First-principles data

| formula | space group | case | functional | result | experiment |
|---|---|---|---|---|---|
| NiPdSi<sub>2</sub> | P4mm, No. 99 | at 3 gigapascals | PET-MAD-S 1.6 (machine-learned potential) | frequency of the lowest Γ-point optical mode (negative values denote imaginary frequencies) 145.3 cm-1 | - |
| 1T-niobium(IV) telluride | P-3m1, No. 164 | (0001) biaxial strain, ε = -3% | PBE+D3(BJ) | frequency of the lowest Γ-point optical mode (negative values denote imaginary frequencies) 110.9 cm-1 | - |
| AlGaO<sub>3</sub> | R32, No. 155 | (0001) biaxial strain, ε = +0.5% | PBEsol | frequency of the lowest Γ-point optical mode (negative values denote imaginary frequencies) 187.8 cm-1; average electronic part of the relative permittivity 3.795; zero-frequency electronic refractive index (directional average) 1.948; extraordinary minus ordinary refractive index -0.031 | - |
| ZnCdSSe | P3m1, No. 156 | - | PET-OMAD-S (machine-learned potential) | frequency of the lowest Γ-point optical mode (negative values denote imaginary frequencies) 46.16 cm-1 | - |
| ZrSiO4 | I-4m2 | - | PBE | frequency of the lowest Γ-point optical mode (negative values denote imaginary frequencies) 103.7 cm-1; average electronic part of the relative permittivity 4.103; zero-frequency electronic refractive index (directional average) 2.026; extraordinary minus ordinary refractive index 0.061 | ZrSiO4 (phase not stated): electronic permittivity 3.8 (refractive index squared); ZrSiO4 (zircon, I41/amd): refractive index 1.96 (at 589 nm, average over directions), size of the birefringence 0.055 (single crystal, visible) |
| CuZrTa | I4mm, No. 107 | - | MACE-MPA-0 (machine-learned potential) | frequency of the lowest Γ-point optical mode (negative values denote imaginary frequencies) 91.36 cm-1 | - |
| VHf<sub>2</sub>TiSi<sub>4</sub> | Pmmm, No. 47 | - | MACE-MPA-0 (machine-learned potential) | frequency of the lowest Γ-point optical mode (negative values denote imaginary frequencies) -99.57 cm-1 | - |
| ordered KI<sub>0.5</sub>Br<sub>0.5</sub> | P4/mmm, No. 123 | - | r2SCAN+D4 | frequency of the lowest Γ-point optical mode (negative values denote imaginary frequencies) 46.14 cm-1 | - |
| B2 ruthenium monoaluminide | - | under uniaxial strain of -1.2% in the [110] direction | PBEsol | frequency of the lowest Γ-point optical mode (negative values denote imaginary frequencies) 315.1 cm-1 | - |
| In2SeS | R3m | +0.75% biaxial strain in the (0001) plane | PET-OMAD-S+D3(BJ) (machine-learned potential) | frequency of the lowest Γ-point optical mode (negative values denote imaginary frequencies) 50.26 cm-1 | - |
| ZrPbO<sub>2</sub>Se | P4/mmm, No. 123 | at 10 gigapascals | PBEsol | frequency of the lowest Γ-point optical mode (negative values denote imaginary frequencies) -229.8 cm-1 | - |
| indium monochloride (InCl) | Cmcm, No. 63 | - | PBEsol | frequency of the lowest Γ-point optical mode (negative values denote imaginary frequencies) 24.47 cm-1 | - |
| Cd<sub>4</sub>Mg<sub>2</sub>S<sub>5</sub>Se | P3m1, No. 156 | - | PET-OMat-S (machine-learned potential) | frequency of the lowest Γ-point optical mode (negative values denote imaginary frequencies) 27.94 cm-1 | - |
| PbZrO3 | P4mm | - | PBEsol | frequency of the lowest Γ-point optical mode (negative values denote imaginary frequencies) -57.10 cm-1; average electronic part of the relative permittivity 6.199 | PbZrO3 (Pbam): electronic permittivity 4.8 |
| TiWRu2 | Pmma | - | MACE-MPA-0 (machine-learned potential) | frequency of the lowest Γ-point optical mode (negative values denote imaginary frequencies) 49.44 cm-1 | - |
| TiWTaN<sub>3</sub> | P-6, No. 174 | - | MACE-MPA-0 (machine-learned potential) | frequency of the lowest Γ-point optical mode (negative values denote imaginary frequencies) 80.18 cm-1 | - |
| molybdenum(IV) sulfide (MoS<sub>2</sub>) | - | free-standing 2D crystal, isotropic in-plane strain of +1.6% | PBEsol | frequency of the lowest Γ-point optical mode (negative values denote imaginary frequencies) 281.2 cm-1 | - |
| aluminum chloride | - | free-standing 2D crystal, biaxially strained in plane by -1% | PBEsol | frequency of the lowest Γ-point optical mode (negative values denote imaginary frequencies) 110.8 cm-1 | - |
| zinc-blende AlP | F-43m | +1.6% biaxial strain in the (110) plane | PBEsol | frequency of the lowest Γ-point optical mode (negative values denote imaginary frequencies) 420.3 cm-1; average electronic part of the relative permittivity 8.359; zero-frequency electronic refractive index (directional average) 2.891 | unstrained AlP (F-43m): electronic permittivity 7.54, refractive index 3.03 (near the band-gap wavelength) |
| half-Heusler lithium zinc nitride | - | (110) biaxial strain, ε = +1.6% | PBEsol | frequency of the lowest Γ-point optical mode (negative values denote imaginary frequencies) 307.8 cm-1 | - |
| PbGe<sub>9</sub> | Imm2, No. 44 | - | PET-OMat-S (machine-learned potential) | frequency of the lowest Γ-point optical mode (negative values denote imaginary frequencies) 36.00 cm-1 | - |
| HfSSe | P3m1 | - | PET-OMat-S+D3(BJ) (machine-learned potential) | frequency of the lowest Γ-point optical mode (negative values denote imaginary frequencies) 99.66 cm-1 | - |
| RbCSeF3 | P21/c | - | PBEsol | frequency of the lowest Γ-point optical mode (negative values denote imaginary frequencies) 19.87 cm-1 | - |
| AgCl | P63mc | - | PBE | frequency of the lowest Γ-point optical mode (negative values denote imaginary frequencies) 20.96 cm-1 | - |